crystal & symmetry & system & theory & remark & result & expt. \\
\hline
1T-PtSe$_{2}$ & - & -1% [0001] uniaxial strain & rev-vdW-DF2 & - & volume 20.9 Å³ per atom & unstrained PtSe2 (P-3m1): volume 20.18 Å³/atom (diffraction) \\
GeNiPtSi & Pm & +1.5% [010] uniaxial strain & DFT-LDA & - & density of states within about 0.2 eV of the Fermi level 0.321 states/eV per atom & - \\
Cl$_{3}$Zr & P6$_{3}$/mcm & (0001) plane strained biaxially by +1.6% & DFT-LDA & doubtful: the k-points may have missed a band edge, or a crossing of bands & density of states within about 0.2 eV of the Fermi level 0.358 states/eV per atom & - \\
AlO$_{6}$Y$_{3}$ & Cm & (001) plane strained biaxially by -2.4% & PET-OMAD-S (machine-learned potential) & - & energy relative to the unstrained cell 10.68 meV/atom; mean in-plane stress, positive in tension -5.258 GPa & - \\
ordered CdS₀.₂₅Se₀.₂₅Te₀.₅ & P3m1, #156 & P3m1 ordered phase, 10% dissimilar pairs & DFT (PBE) & doubtful: the gap is so narrow that the bands may be crossed or inverted & calculated band gap 0.11 eV & - \\
AlN$_{4}$Sc$_{3}$ & Pm-3m & - & GW (G0W0 from PBE) & - & calculated smallest direct gap 1.334 eV & - \\
ZrNiSi2 & Pmm2 & - & DFT (PBEsol) & - & density 5.795 g/cm³; mean distance to the nearest neighbour 2.436 Å; lattice constant a 3.737 Å; lattice constant b 12.77 Å; lattice constant c 4.949 Å; mean distance from the Zr site to its first shell of neighbours 2.889 Å & - \\
NNi$_{4}$ & P-43m & - & PET-OMat-S (machine-learned potential) & - & volume 10.7 Å³ per atom & - \\
Cd$_{3}$SSe$_{2}$ & Cc & - & SevenNet-0 (machine-learned potential) & - & volume 28.7 Å³ per atom & - \\
2H-PbI2 & P-3m1 & -2.4% biaxial strain in the (0001) plane & PBE+D3(BJ) & without LO-TO splitting & top optical phonon 118 cm⁻¹ & PbI2 (layered hexagonal, P-3m1): highest zone-centre phonon 94.1 cm⁻¹ (film, 300 K, Raman) \\
HfN & P6$_{3}$/mmc & - & DFT-LDA & doubtful & mean Fermi velocity 5.020 10⁵ m/s & - \\
OZn & - & sheet & HSE06@PBE & - & calculated band gap 2.47 eV & - \\